Calculated properties

Experimentally, Cu2SnS3 (Cc) has an ionisation energy of 5.18 eV (powder, photoemission yield spectroscopy). Calculations on the (100) surface of Cu2SnS3 in Cmc21 (17.0 Å film) with DFT-PBEsol yield an ionisation energy of 4.84 eV.

Calculations on Ni₃Cu₅In₄ in P3̄m1 with DFT-HSE06 yield a near-Fermi-level density of states (DOS, window half-width ≈ 0.4 eV) of 0.300 states/eV per atom.

With vdW-DF2, we obtain for Ag at the Sn position in L12 Pt₃Sn in Pm3̄m (1/8 substitution) a near-Fermi-level density of states (DOS, window half-width ≈ 0.4 eV) of 0.586 states/eV per atom.

Calculations on Cs2KCr3Te6 in C2/m with r²SCAN+rVV10 yield a calculated bandgap energy of 0.50 eV.

With HISS, we obtain for the Ag₂GaBS₄(100) surface in I4̄ (13.7 Å thick) an ionisation energy of 6.68 eV.

Calculations on the PdAuIn₄(101) surface in P4/mmm (11.1 Å thick) with DFT-PBEsol yield an electron work function of 4.12 eV.

Calculations on the Zn₃Al(110) surface in P4/mmm (9.8 Å thick) with DFT-PBEsol yield a specific surface energy of 1.12 J m⁻².

Calculations on In₃GaAl₂P₃Sb₂As in R3 with DFT-r2SCAN yield a volume per atom of 26.2 Å³ per atom.

Calculations on the (001) surface of Sc5Ga2N7 in C2/m (13.7 Å film) with DFT-r2SCAN yield an ionisation energy of 3.75 eV.

Calculations on Sc₂C₃N₆ in R3̄c with DFT-HSE06 yield a unit cell dimension a of 5.990 Å and a c-axis length of 28.81 Å.

With DFT-PBEsol, we obtain for Sc₂RhZn in P4/mmm a bulk elastic modulus of 108 GPa.

Calculations on a neutral Mg monovacancy (site 2 of 2) in Mg₃GeSi₄N₈ in C2 (32 atoms per supercell) with r²SCANh yield a calculated largest spacing between adjacent energy levels near the Fermi level of 1.826 eV and a calculated energy gap between occupied and unoccupied states of 1.826 eV.

Calculations on As substituting for S (site 4 of 5) in Cd4Hg3S5Se2 in Cm (1 in 15) with r²SCAN+D3(BJ) (remark: doubtful: it includes the strain energy of another functional's geometry) yield a ΔE_sub of 1.72 eV.

With DFT-r2SCAN, we obtain for a slab cut parallel to the (001) plane of MgCu₄P₂ (around 9 Å in thickness, indices relative to the ordered structure's axes) a near-Fermi-level density of states (DOS, window half-width ≈ 0.2 eV) of 0.158 states/eV per atom.

With PBEsol+DMFT, we obtain for the (110) surface of RuFe2Al3 in P4/mmm (4.1 Å film) a maximum PM-phase persistent d-shell moment of 1.773 μ_B, a max. instantaneous d moment of 2.285 μ_B and a quasiparticle mass renormalization of 3.592.

Calculations on a neutral P monovacancy in Na₂Li₂SrP₂ in R3̄m (49 atoms per supercell) with DD-r²SCANH (remark: doubtful) yield a total spin magnetic moment of the cell of 1 μ_B.